At the r²SCAN level, hexagonal Al5 Ni1 Sc3 (P-62m) shows a V/N of 18 Å³/atom.
At the PBE level, monoclinic caesium tetraiodocadmate (P2_1/m) shows a V/N of 54 Å³/atom. Experimentally, it has a volume of 48.66 Å³/atom (295 K, diffraction).
At the r²SCAN level, alpha-lithium metaborate shows a V/N of 9 Å³/atom. In experiments on LiBO2 (P21/c), the volume is 9.26 Å³/atom (diffraction).
According to r²SCAN, Li2Mn2GaTe5 (P1) has a V/N of 31 Å³/atom.